First-principles data

DFT (LDA) gives YSeF [No. 187] an atomic volume of 17.2 Å³/atom. In experiments on YSeF (Pnma), the volume is 21.28 Å³/atom (diffraction). PBEsol+D3(BJ) predicts that Cd3SbBrCl2 [No. 6] has a hole effective mass (harmonic mean over directions) of 0.189 m₀. hybrid DFT (HSE06) predicts that RbCdCl3 [P63/mmc] (-1.5% biaxial strain in the (10-10) plane) has a calculated min. direct gap of 4.906 eV, a strain energy of 1.400 meV atom⁻¹ and an average in-plane stress (tensile positive) of -0.515 GPa. DFT (r2SCAN) predicts that FrOsF6 [No. 148] has an E_f of -2.41 eV/atom. hybrid DFT (HSE06) gives Ti2Os3P2 [R3m] a mass per unit volume of 12.09 g/cm3, an average distance from each atom to its closest neighbor of 2.479 angstrom, an a-axis lattice constant of 4.119 angstrom, a unit-cell edge length c of 20.43 angstrom and an average distance from the Os site to its first coordination shell of 2.675 angstrom. MACE-MPA-0 (machine-learned potential) gives GaScIn2N4 [No. 8] (biaxial ε∥ = +2%, (100) plane) an atomic volume of 12.2 Å³/atom. RS-DDH gives Sn3SSe5 [R3] (+1.2% shear strain between [1-100] and [11-20]) a calculated min. direct gap of 1.539 eV. In experiments on unstrained Sn3SSe5 (alloy, P-3m1), the optical gap is 1.41 eV (300 K, piezoreflectance). DFT-PBEsol gives Mg2Bi2O7 [No. 12] an E_f of -1.40 eV/atom. DFT-PBEsol gives SrBi2HfO6 [No. 146] (3 GPa) a calculated band gap of 3.02 eV. PET-OMAD-S (machine-learned potential) gives HfTi4NbN6 [No. 123] an atomic volume of 9.9 Å³/atom. DFT-PBEsol gives CsNaMg2As2 [No. 99] a hole effective mass (harmonic mean over directions) of 0.561 m₀, an arithmetic mean of the Voigt and Reuss shear moduli of 11.83 GPa, a VRH Young's modulus of 30.04 GPa, an elastic tensor component C11 of 63.61 GPa and an elastic tensor component C12 of 4.24 GPa. DFT (r2SCAN) gives In2Al3N5 [No. 166] (2.5 GPa) (remark: without LO-TO splitting) an ω_max(Γ) of 756 cm-1. DFT (r2SCAN) gives CdHfN2 [No. 156] a hole effective mass (harmonic mean over directions) of 0.391 m₀. DFT (LDA) gives InHSe [P-1] (remark: doubtful: it relaxed to a cell whose proportions differ from the given one's by over 8%) an atomic volume of 22.2 Å³/atom. DFT-PBEsol gives Zr2Pt2GaSb [No. 122] (ε_[110] = +2.4%, uniaxial) an atomic volume of 20.5 Å³/atom. GAM gives Hf2GaN [No. 194] (ε_[1-100] = +1.5%, uniaxial) an atomic volume of 15.7 Å³/atom.